Computed values

## hexagonal TiTe (P6₃/mmc)
r2SCAN+rVV10 results
largest atom-resolved magnetic moment: 1.29 Bohr magnetons
magnetization: 0.00 T
absolute value of the spin polarization at EF: 0.00 %
lowest energy among non-FM spin configurations, referenced to FM: -92 meV per magnetic atom

## tetragonal VRu₂Si (P4/mmm), (001) surface
DFT (r2SCAN) results
electron work function: 5.0 eV

## grossite (Al₄CaO₇)
DFT (r2SCAN) results
rigidity modulus: 49 GPa
modulus of elasticity in tension: 129 GPa

## orthorhombic W₂ZrN₄ (Pbcn)
DFT (r2SCAN) results
magnetic moment: 0.0 μB/atom

## rhombohedral VMg₄O₅ (R3̄m)
r2SCAN+U results
decomposition energy ΔEd (compound minus competing phases): 0 meV per atom

## ZnMoN2 (P63/mmc), temperature: 300
Boltzmann equation in PET-MAD, on a structure that the potential relaxed and DFT didn't results
average lattice thermal conductivity at room temperature from the Boltzmann transport equation with a machine-learned potential: 21.09 W/m·K
maximum directional lattice thermal conductivity κ_lat at room temperature (BTE with MLIP force constants): 27.34 W/m·K
lowest principal lattice thermal conductivity (LTC) at room temperature from a phonon BTE calculation with a machine learning potential (MLP): 8.59 W/m·K
ratio of largest to smallest principal lattice thermal conductivity at room temperature from the phonon Boltzmann equation with a machine-learnt potential: 3.18
mean lattice contribution to the thermal conductivity at room temperature with all elements monoisotopic (Boltzmann equation, machine-learnt potential): 24.53 W/m·K
mean frequency-normalised phonon linewidth at room temperature from MLIP-based Boltzmann transport: 0.85 %

## rhombohedral MgLa₂SiO₆ (R3̄), (022̄1) surface
DFT-PBEsol results
E_surf: 1.4 J/m2

## tetragonal Cu₂BaO₄ (I4₁/a)
r2SCANh results
enthalpy of formation: -1.4 eV/atom

## monoclinic IrRhLa₂O₆ (C2/m)
DFT (r2SCAN) results
V/N: 12 Å3/atom

## orthorhombic AlMo₂Nb (Ama2)
DFT (r2SCAN) results
hyperbolic window width ΔE: 0.00 eV
chroma √(a*² + b*²): 2
L*: 79
a* value: 2
b*: -2
minimum principal-axis plasma energy ħω_p,min: 2.69 eV

## Be4GeO6 (P3), carriers: electrons
a model fitted to full electron-phonon transport (PBEsol, on bands fitted to HSE06's) results
optimized power factor S²σ for electron doping (directional mean, model calibrated on full matrix elements): 5.5 μW/(cm K²)

## rhombohedral AgAsS₂ (R3̄)
r2SCAN+rVV10 results
V/N: 21 Å3/atom
experimental value: volume 21.44 Å³/atom (diffraction)